## HfVSe4 in Pc, +1.5% biaxial strain in the (001) plane, other dimensions held
DFT (LDA) results
total magnetic moment per atom: 0.17 μB/atom

## TaWMo2S8 in P3m1, trigonal
GFN1-xTB (tight binding) results
remark: doubtful: it relaxed to a cell whose proportions differ from the given one's by over 8%
atomic volume: 17.3 A^3/atom

## BiSbSe2Te in R3m, rhombohedral
PET-MAD-S 1.6+D3(BJ) (machine-learned potential) results
remark: without LO-TO splitting
highest Γ-point phonon frequency: 198 cm⁻¹
observed: highest zone-centre phonon 186.6 cm⁻¹ (5 K, polarised Raman scattering)

## β-cobalt aluminide, under uniaxial strain of +2.25% in the [001] direction, other dimensions fixed
DFT-PBEsol results
electronic density of states near the Fermi level (within about 0.2 eV): 0.434 states/eV per atom
ΔE vs. the undeformed cell: 5.257 meV/atom
axial stress under uniaxial loading (tensile positive): 6.226 GPa

## FePt2Cu in Pmmm, orthorhombic, under uniaxial strain of -1% in the [010] direction
DFT-PBEsol results
lattice parameter a: 3.592 angstrom
b: 3.834 angstrom
lattice parameter c: 3.908 angstrom
D_calc: 15.72 g cm⁻³
mean nearest-neighbour distance: 2.627 angstrom
shortest center-to-vertex distance in the Fe coordination polyhedron: 2.627 angstrom
observed: unstrained FePt2Cu (tulameenite, P4/mmm): density 15.21 g/cm³

## YB6 in Pm-3m
BLYP results
atomic volume: 10.0 A^3/atom

## Ag2CuAl in I-4m2, tetragonal
EAM (force field) results
single-crystal elastic constant C44: 53.48 GPa
Hill-averaged Poisson ratio: 0.361

## zircon-type lutetium orthovanadate in I41/amd, tetragonal
HSEsol results
computed band gap: 4.34 eV
observed: band gap 3.87 eV (luminescence excitation spectra)

## TiTaO4 in I41md
SevenNet-l3i5 (machine-learned potential) results
energy difference ΔE with respect to the Cmc21 phase: -137.8 meV/atom

## ZrTa2C3 in P-3m1, trigonal, biaxially strained by +1.2% in the (0001) plane
DFT-r2SCAN results
atomic volume: 11.9 A^3/atom

## HfTi2ZrO8 in Pmmm
SevenNet-l3i5 (machine-learned potential) results
ΔE_f: -3.18 eV/atom

## AlP (aluminum phosphide) in P63mc, hexagonal, in the unit cell of AlAs
RPBE+D3 results
single-crystal elastic constant C33: 127.6 GPa
single-crystal elastic constant C44: 37.67 GPa

## NbTi3O8 in P2/m, monoclinic
rSCAN results
remark: doubtful
electronic density of states near the Fermi level (within about 0.4 eV): 0.319 states/eV per atom

## RbOH (rubidium hydroxide) in P21/m, monoclinic, +1.5% biaxial strain in (010), no Poisson relaxation
DFT (LDA) results
average electron effective mass: 0.40 m0

## δ-Ni5Ga3, under uniaxial strain of +1% in the [100] direction
DFT-PBE results
maximum first-shell Ga–neighbour separation r_max: 2.825 angstrom
average Poisson strain: -0.410 %

## SnZnO2 in R-3m, rhombohedral
rev-vdW-DF2 results
atomic volume: 15.4 A^3/atom

## Al2GeSiO7 in Cm, monoclinic
DFT-PBEsol results
D_calc: 3.833 g cm⁻³
mean nearest-neighbour distance: 1.705 angstrom
lattice parameter a: 6.355 angstrom
b: 7.837 angstrom
lattice parameter c: 4.924 angstrom
angle between the a and c axes of the conventional cell: 109.6 °

## Zr2Ti2Si3Ge in Pm, monoclinic, sheared by +1.5% between the [100] and [001] axes
MACE-MPA-0 (machine-learned potential) results
ΔE vs. the undeformed cell: 0.995 meV/atom
shearing stress (τ): 1.293 GPa

## Hf3Co3Ge2Si in P-6, hexagonal
DFT-PBEsol results
D_calc: 11.24 g cm⁻³
mean nearest-neighbour distance: 2.495 angstrom
lattice parameter a: 6.274 angstrom
lattice parameter c: 3.838 angstrom
average of the 15 shortest interatomic distances from the Hf site: 2.937 angstrom

## Cr3B4 in Immm, +2% biaxial strain in the (001) plane
DFT-PBE results
maximum first-shell Cr–neighbour separation r_max: 2.338 angstrom
(001) out-of-plane strain: -1.050 %

## LiAlS2 (lithium aluminum disulfide) in R3m, rhombohedral
PET-OMat-S (machine-learned potential) results
remark: without LO-TO splitting
highest Γ-point phonon frequency: 557 cm⁻¹

## Ni6GaSi in P4/mmm, tetragonal, under uniaxial strain of +2% in the [110] direction
DFT-r2SCAN results
electronic density of states near the Fermi level (within about 0.2 eV): 0.891 states/eV per atom

## Au4NF in I-4m2, tetragonal
DFT-r2SCAN results
electronic density of states near the Fermi level (within about 0.2 eV): 0.301 states/eV per atom

## ordered Ga0.25Al0.75As in Amm2, orthorhombic, biaxially strained by -2.4% in the (100) plane
DFT-PBEsol results
ΔE vs. the undeformed cell: 12.59 meV/atom
mean in-plane stress (negative in compression): -3.676 GPa

## In2GaAlP4 in I-4, tetragonal, biaxially strained by -2% in the (100) plane
GFN1-xTB (tight binding) results
atomic volume: 23.4 A^3/atom

## KLiO8I2 in R-3m, at 5 GPa
HSE06@PBE results
computed min. direct gap: 3.911 eV

## CrCo3Si4 in R3, rhombohedral
DFT-r2SCAN results
remark: doubtful: it includes the strain energy of another functional's geometry
ΔE_f: -0.35 eV/atom

## Ti2V in P-6m2, hexagonal
SevenNet-0 (machine-learned potential) results
single-crystal elastic constant C44: 11.11 GPa
Hill-averaged Poisson ratio: 0.422
polycrystalline longitudinal sound velocity: 5.200 km/s
v_t (polycrystal): 1.905 km/s
elastic Debye temperature θ_D: 256.4 K

## Ba3HfNb2O9 in P4/mmm, tetragonal
DFT-r2SCAN results
ΔE_f: -3.36 eV/atom

## PtCo5Si3 in Amm2
DFT-PBEsol results
total magnetic moment per atom: 0.47 μB/atom

## zinc-blende GaAs in F-43m
GW (G0W0@PBE) results
computed min. direct gap: 0.978 eV
observed: band gap 1.42 eV (300 K, bulk)

## HfZrSi2O8 in P422, tetragonal
DFT-PBE results
D_calc: 6.371 g cm⁻³
mean nearest-neighbour distance: 1.767 angstrom
lattice parameter a: 5.105 angstrom
lattice parameter c: 4.539 angstrom
average of the 4 shortest interatomic distances from the Si site: 1.678 angstrom